{"compound": "Ag3Pd5", "space_group": "Cmmm, orthorhombic", "system": "uniaxially strained by -0.8% along [010]", "method": "PET-OMAD-S (machine-learned potential)", "mean atomic volume [Å³/atom]": 15.2}
{"compound": "SiGe", "space_group": "P6_3mc, hexagonal", "method": "LDA", "mean atomic volume [Å³/atom]": 20.6}
{"compound": "Mo2Ru3Ni", "space_group": "P-6m2", "method": "PET-OMat-S (machine-learned potential)", "mean atomic volume [Å³/atom]": 14.0}
{"compound": "Zn2Cd3MgSe6", "space_group": "P3m1, trigonal", "system": "under biaxial strain of +2.4% in the (11-20) plane", "method": "r2SCAN", "mean atomic volume [Å³/atom]": 27.0}
{"compound": "Mo5Al", "space_group": "Cmmm, orthorhombic", "method": "r2SCAN", "mean atomic volume [Å³/atom]": 15.5}
{"compound": "Sn4PtIr", "space_group": "P4/mmm, tetragonal", "method": "MACE-MPA-0 (machine-learned potential)", "mean atomic volume [Å³/atom]": 22.5}
{"compound": "Zn5CdS4Se2", "space_group": "P3m1, trigonal", "method": "PET-OMat-S (machine-learned potential)", "mean atomic volume [Å³/atom]": 22.3}
{"compound": "MgYAg2", "space_group": "Fm-3m", "method": "r2SCAN", "mean atomic volume [Å³/atom]": 21.1}
{"compound": "zinc-blende CdSe", "space_group": "F-43m", "system": "-1% uniaxial strain along [110]", "method": "Stillinger-Weber (force field)", "mean atomic volume [Å³/atom]": 27.5, "measured": "unstrained CdSe (P63mc): volume 28.05 Å³/atom (diffraction)"}
{"compound": "Sc2Ge", "space_group": "P63/mmc", "method": "SevenNet-l3i5 (machine-learned potential)", "mean atomic volume [Å³/atom]": 19.6}
{"compound": "Nb5TaAs2P4", "space_group": "Imm2, orthorhombic", "system": "under biaxial strain of -2% in the (001) plane", "method": "r2SCAN", "mean atomic volume [Å³/atom]": 16.1}
{"compound": "TaInO4", "space_group": "Cmmm, orthorhombic", "system": "uniaxially strained by +2% along [100]", "method": "LDA", "mean atomic volume [Å³/atom]": 12.2, "measured": "unstrained TaInO4 (P2/c): volume 11.98 Å³/atom (diffraction)"}
{"compound": "MoTiTa2Si4", "space_group": "Pmm2, orthorhombic", "method": "OFR2", "mean atomic volume [Å³/atom]": 15.2}
{"compound": "Sn2Cs2Br2Cl3I", "space_group": "Amm2, orthorhombic", "method": "PBEsol", "mean atomic volume [Å³/atom]": 36.8}
{"compound": "CsCl-type RhMn", "method": "HSE06", "remark": "not the ground state", "mean atomic volume [Å³/atom]": 14.5, "measured": "volume 14.20 Å³/atom (diffraction)"}
{"compound": "BaMg2AuZn", "space_group": "I4mm", "method": "r²SCAN+rVV10", "mean atomic volume [Å³/atom]": 25.1}
{"compound": "GeSiO4", "space_group": "Cmmm, orthorhombic", "system": "under biaxial strain of -3% in the (001) plane", "method": "r2SCAN", "mean atomic volume [Å³/atom]": 8.2}
{"compound": "Co4Ti4YDy", "space_group": "Cmmm, orthorhombic", "method": "r2SCAN", "remark": "doubtful", "mean atomic volume [Å³/atom]": 16.8}
{"compound": "Rb4Br3I", "space_group": "Cmmm, orthorhombic", "method": "BEEF-vdW", "mean atomic volume [Å³/atom]": 46.9}
{"compound": "NiIrFe", "space_group": "I4mm, tetragonal", "method": "PBEsol", "mean atomic volume [Å³/atom]": 11.9}
{"compound": "ZnNaSb", "space_group": "P-6m2, hexagonal", "method": "HSE06", "mean atomic volume [Å³/atom]": 27.9, "measured": "ZnNaSb (P4/nmm): volume 24.61 Å³/atom (diffraction)"}
{"compound": "In3ZnAg4La2", "space_group": "Amm2, orthorhombic", "method": "HSE12", "mean atomic volume [Å³/atom]": 24.0}
{"compound": "SnHf2Sb3", "space_group": "P-4m2, tetragonal", "system": "under biaxial strain of +0.75% in the (100) plane", "method": "r2SCAN", "mean atomic volume [Å³/atom]": 24.0}
{"compound": "MnCr3Hf2", "space_group": "R-3m, rhombohedral", "method": "vdW-DF3-opt1", "mean atomic volume [Å³/atom]": 14.2}